First-principles data

| Formula | Space group | System | Functional | Remark | Cell volume per atom [Å³/atom] | lab value |
|---|---|---|---|---|---|---|
| rhombohedral ordered In$_{0.5}$Al$_{0.5}$Sb | R3m, rhombohedral | - | GGA-PBEsol | - | 31.8 | - |
| MoRuRhPt | Pmmm | - | SOGGA | - | 14.0 | - |
| face-centered cubic Au | - | - | r²SCAN | - | 17.6 | volume = 16.96 Å³/atom (diffraction) |
| ScW2Al4 | I4/mmm | - | MS1 | - | 16.5 | - |
| cubic Pt$_{2}$CuZn | Fm$\bar{3}$m, cubic | - | DFT-LDA | - | 13.2 | - |
| monoclinic ZrMo$_{2}$O$_{8}$ | C2/c, monoclinic | uniaxial strain ε = -0.75% along [001] | PET-OMAD-S (machine-learned potential) | - | 12.9 | unstrained ZrMo2O8 (C2/c): volume = 13.00 Å³/atom (diffraction) |
| rhombohedral ordered GaP$_{0.5}$Sb$_{0.5}$ | R3m, rhombohedral | -1.2% isotropic strain within the (0001) plane | DFT-LDA | - | 23.5 | - |
| NiAuSn | I4/mmm | -1.5% uniaxial strain along [100] | HSE | - | 17.2 | - |
| orthorhombic MgMnPt$_{2}$ | Pmmm, orthorhombic | uniaxial strain ε = +2.25% along [110] | r²SCAN | - | 15.3 | - |
| orthorhombic PbCdSn$_{2}$Te$_{2}$Se$_{2}$ | Pmmm, orthorhombic | - | GGA-PBEsol | - | 28.3 | - |
| RuPd2PtGe2 | P-4m2 | - | vdW-DF3-opt1 | - | 15.6 | - |
| monoclinic Cu$_{2}$ZnIn$_{2}$Se$_{4}$S | Cm, monoclinic | - | HSE | - | 23.8 | - |
| KLi2AsBr6 | R-3 | - | r²SCAN | - | 31.0 | - |
| InGa2N2As | P3m1 | +2.4% biaxial strain in the (10-10) plane | SevenNet-l3i5 (machine-learned potential) | - | 17.1 | - |
| tetragonal BaAu$_{2}$ZnGa | I$\bar{4}$m2, tetragonal | - | r²SCAN | - | 23.0 | - |
| tetragonal NaAuAl$_{2}$Se$_{4}$ | I$\bar{4}$, tetragonal | - | PBEsol+D4 | - | 24.4 | - |
| body-centered tetragonal In | - | - | r²SCAN | doubtful | 26.6 | volume = 25.49 Å³/atom (diffraction) |
| tetragonal ordered Sr$_{0.5}$Ca$_{0.5}$O | I4$_{1}$/amd, tetragonal | - | rigid-ion Morse (force field) | - | 15.3 | - |
| Sn4Te5Se3 | P3m1 | - | rVV10 | - | 30.3 | - |
| zinc-blende CdTe | F-43m | -1.6% uniaxial strain along [110] | MS2 | - | 34.4 | unstrained CdTe (F-43m): volume = 34.01 Å³/atom (diffraction) |
| rhombohedral AgRhS$_{2}$ | R$\bar{3}$m, rhombohedral | - | PET-OMat-S (machine-learned potential) | - | 19.7 | - |
| tetragonal ordered Sr$_{1.5}$Ca$_{0.5}$Zn | P4/mmm, tetragonal | - | BEEF-vdW | - | 36.7 | - |
| MoSeTe | R3m | +1.5% biaxial strain in the (0001) plane | rev-vdW-DF2 | - | 23.3 | - |
| GaAl2As2P | Cm | - | SCAN | - | 22.0 | - |
| A15 Ta$_{3}$Sn | - | uniaxial strain ε = -0.5% along [111] | GGA-PBEsol | - | 18.2 | unstrained Ta3Sn (Pm-3n): volume = 18.36 Å³/atom (diffraction) |
| rhombohedral B$_{7}$P$_{2}$Bi$_{3}$Sb$_{2}$ | R3m, rhombohedral | - | GAM | - | 17.3 | - |
| CdZn4Te5 | R3m | - | r²SCAN | - | 29.8 | - |
| hexagonal Ti$_{2}$Al | P6$_{3}$/mmc, hexagonal | - | vdW-DF3-opt2 | - | 16.3 | - |
| monoclinic LuIn$_{4}$GaN$_{6}$ | C2/m, monoclinic | - | GGA-PBEsol | - | 12.2 | - |
| NbRh3Ge2 | P4/mmm | - | HSE | - | 14.3 | - |
| Ga4AsSb3 | Pmm2 | - | HSE | - | 27.4 | - |
| trigonal ordered In$_{0.25}$Al$_{0.75}$Sb$_{0.25}$As$_{0.75}$ | P3m1, trigonal | - | r2SCAN+SOC | - | 25.8 | - |